DFT results

According to SevenNet-0 (machine-learned potential), Hf₂S (P6₃/mmc) has a formation energy of -1.03 eV per atom. At the rev-vdW-DF2 level, the (10-10) surface of SnGe (P63mc) (3.7 Å film, hydrogen-capped) shows a calculated smallest direct gap of 1.323 eV. According to optB88-vdW, Ca2ZrHfO6 (Fm-3m) has a volume of 13.8 Å³ per atom. Experimentally, TeO2 (P43212) has a formation enthalpy of -77.3 kcal/mol, or -1.12 eV/atom (298 K). According to r2SCAN, α-TeO₂ (remark: doubtful: it includes the strain energy of another functional's geometry) has a formation energy of -1.12 eV per atom. At the LDA+SOC level, a 2D sheet of CdI2-type MgI₂ (P3̄m1) (1 layer) shows an ionization potential of 6.20 eV. According to PBE+D3(BJ), a 2D sheet of NbMoS₄ (C2/m) (2 layers) has a cleavage energy of 0.58 J/m². According to r2SCAN, the point defect Sb_{Te} in moncheite (PtTe₂) (16.7% Sb) has a density of states within about 0.4 eV of the Fermi level of 0.269 states/eV per atom. At the PBEsol level, Zr3Si3N8 (R3) shows a formation energy of -1.20 eV per atom. At the PBE level, TiHfCN (P4/mmm) shows a density of states within about 0.2 eV of the Fermi level of 0.313 states/eV per atom, a mean Fermi velocity of 6.383 10⁵ m/s, a shear modulus (Hill average) of 189.2 GPa, a Young's modulus (Hill average) of 453.9 GPa, an elastic constant C11 of 475.1 GPa and an elastic constant C12 of 142.4 GPa. At the PBEsol level, L12 Pd₃Fe (remark: doubtful) shows a mean Fermi velocity of 2.735 10⁵ m/s. Measurements on ZnTe (F-43m) find an ionisation energy of 5.79 eV. According to PBE+D4, the (10-10) surface of wurtzite ZnTe (P63mc) (3.7 Å film) has an ionization potential of 5.29 eV. At the PBEsol level, the point defect Ag_{Pd} (site 2 of 3) in NiPd (P4mm) (16.7% Ag) shows a density of states within about 0.4 eV of the Fermi level of 1.382 states/eV per atom, a net spin moment of the cell of 5.201 μB and a largest spin moment on one atom of 0.720 μB. At the r2SCAN+D3(BJ) level, a 2D sheet of 10H-PbI₂ (P3m1) (1 layer) shows an electron affinity of 3.68 eV. At the LDA level, TiTaAl6 (Cmmm) (under +1.5% of biaxial strain in the (001) plane ({110} on the underlying tetragonal axes)) shows a lattice constant a of 5.435 Å, a lattice constant b of 8.615 Å and a lattice constant c of 5.345 Å. At the rev-vdW-DF2 level, a 2D sheet of GeBi₂Te₄ (R3̄m) (2 layers) shows a cleavage energy of 0.30 J/m². At the r2SCAN level, the (010) surface of orthorhombic CaCl2 (Pnnm) (16.0 Å film) shows a surface energy of 0.32 J/m². According to PBEsol, the neutral point defect Mgᵢ in B4 MgSe (36-atom cell) has a largest shift of a host atom of 0.241 Å. At the PBE level, Au10SbAs (R32) shows a density of states within about 0.4 eV of the Fermi level of 0.329 states/eV per atom. At the PBEsol level, the VCr₃B₃C (010) surface (Amm2) (5.9 Å film) (remark: doubtful) shows a surface energy of 4.04 J/m². According to PBE, Ca₄Ag₂PbBi (R3̄m) has a lattice constant a of 5.402 Å and a lattice constant c of 26.55 Å. In the lab, bulk GeS0.5Se0.5 (alloy, Pnma) shows a band gap of 1.28 eV (optical absorption). According to HSE06@PBE, a 2D sheet of ordered GeS₀.₅Se₀.₅ (Pmc2₁) (3 layers) has a calculated band gap of 1.40 eV. At the PBE level, Hf3Zr2C5 (R-3m) (remark: doubtful: it includes the strain energy of another functional's geometry) shows a formation energy of -0.95 eV per atom. At the PBEsol level, CoCuSi₂ (Pmc2₁) shows a lattice constant a of 3.326 Å, a lattice constant b of 5.646 Å, a lattice constant c of 5.179 Å, a density of 6.100 g/cm³, a mean distance to the nearest neighbour of 2.276 Å and a shortest distance between two atoms of 2.240 Å. According to vdW-DF-cx, a sheet of CdCl2-type CoCl2 (R-3m) (4 layers) has a cleavage energy of 0.29 J/m².